SevenNet-l3i5 (machine-learned potential) run on KLi2AsO4 in I-42m finished: volume = 13 Å³/atom
rev-vdW-DF2 run on NbFeSe4 in P-6m2, hexagonal finished: lattice constant a = 3.391 Å, lattice constant c = 12.22 Å, density = 6.338 g/cm³, mean distance to the nearest neighbour = 2.510 Å, shortest distance from Fe to its first shell of neighbours = 2.425 Å, longest distance from Fe to its first shell of neighbours = 2.425 Å
PBE run on Sn2GeSi in P3m1, trigonal, -0.75% biaxial strain in the (0001) plane (remark: without LO-TO splitting) finished: top optical phonon = 327 cm-1
GW (G₀W₀@PBE) run on Al4P2AsSb in Pmm2 (remark: doubtful: the step to a band edge, which was taken from another method's bands, may not hold here) finished: calculated smallest direct gap = 1.626 eV
PBE run on Hg2AsF in P-6m2, -0.75% biaxial strain in the (0001) plane (remark: doubtful) finished: energy relative to the unstrained cell = 0.922 meV/atom
PBE run on Co3IrGeSi3 in R3, rhombohedral, at 10 GPa finished: volume = 12 Å³/atom
rVV10 run on Mo2W2S5Se3 in P3m1, trigonal, +2.4% biaxial strain in the (0001) plane finished: energy relative to the unstrained cell = 15.83 meV/atom, mean in-plane stress, positive in tension = 5.168 GPa
rSCAN run on CaSrPI in P4/mmm, tetragonal finished: density of states within about 0.2 eV of the Fermi level = 0.073 states/eV per atom
PBE run on CsCl in Pm-3m, -4.5% biaxial strain in the (110) plane (remark: without LO-TO splitting) finished: top optical phonon = 115 cm-1; vs measured: CsCl (Pm-3m): highest zone-centre phonon 101 cm⁻¹ (film, far-infrared transmission)
r2SCAN run on WSiC2 in P63mc, hexagonal, +3% biaxial strain in the (0001) plane finished: density of states within about 0.2 eV of the Fermi level = 0.452 states/eV per atom, energy relative to the unstrained cell = 29.88 meV/atom, mean in-plane stress, positive in tension = 12.98 GPa
PET-OMAD-S+D3(BJ) (machine-learned potential) run on cristobalite-type BAsO4 in I-4, +1% uniaxial strain along [110] (remark: without LO-TO splitting) finished: top optical phonon = 921 cm-1
PBEsol run on Al2GaIn3N6 in Cm, monoclinic, -3% uniaxial strain along [100] finished: lattice constant a = 16.73 Å, lattice constant b = 3.359 Å, lattice constant c = 5.486 Å, density = 5.948 g/cm³, mean distance to the nearest neighbour = 1.952 Å, shortest distance from N to its first shell of neighbours = 1.866 Å
r2SCAN run on Zr2Au in I4/mmm, tetragonal finished: lowest optical phonon at the zone centre (negative if imaginary) = 88.73 cm⁻¹
PBE run on GeSb2Se2Te2, ultrathin sheet, -1.5% biaxial strain in its plane finished: hole mass (harmonic mean over directions) = 0.378 m_e
MACE-MPA-0 (machine-learned potential) run on orthorhombic perovskite strontium tin oxide in Pnma, orthorhombic, +2% uniaxial strain along [010] finished: volume = 14 Å³/atom; vs measured: unstrained SrSnO3 (Pnma): volume 13.07 Å³/atom (diffraction)
PET-MAD-S 1.6 (machine-learned potential) run on Ru2TiCrO8 in P2/m, monoclinic finished: bulk modulus = 244 GPa